Computed values

| crystal | symmetry | case | method | result | experiment |
|---|---|---|---|---|---|
| CaF2 | Fm-3m | - | DFT (PBEsol) | formation energy from the elements -4.0 eV/atom | formation enthalpy = -290 kcal/mol (298 K) |
| HfAlC2 | P4/mmm | - | DFT (PBE) | θ_D^el 527.9 K | - |
| 4H-SiC | - | - | PET-OMat-S (machine-learned potential) | mean atomic volume 10 Å3/atom | SiC (24-layer polytype, R3m): volume = 10.37 Å³/atom (diffraction) |
| GeSiO4 | C2221 | - | DFT (PBE) | conduction-band effective mass 0.63 m0 | - |
| CaLa4HgSe8 | I-4 | - | DFT (PBE) | conduction-band effective mass 0.16 m0 | - |
| fcc Cu | - | - | DFT (PBEsol) | elastic stiffness constant C44 96.27 GPa; polycrystalline Poisson's ratio ν (Hill average) 0.339; polycrystalline longitudinal sound velocity 5.189 km s⁻¹; transverse wave speed c_T in a polycrystalline solid 2.564 km s⁻¹; θ_D^el 382.2 K | C44 = 75.4 GPa (fcc), Poisson's ratio = 0.34 (fcc, 293 K), longitudinal speed of sound = 4759 m/s (annealed), transverse speed of sound = 2.26 km/s (polycrystal, 293 K), Debye temperature = 344 K (calorimetric, limit T to 0 K) |
| CrCoP | Pmn2_1 | - | DFT (PBE) | net spin moment 0.0 μ_B/atom | - |
| Al3As2Sb | P3m1 | on the lattice of Ga3As2Sb | PBE0 | calculated minimum direct band gap 2.207 eV | - |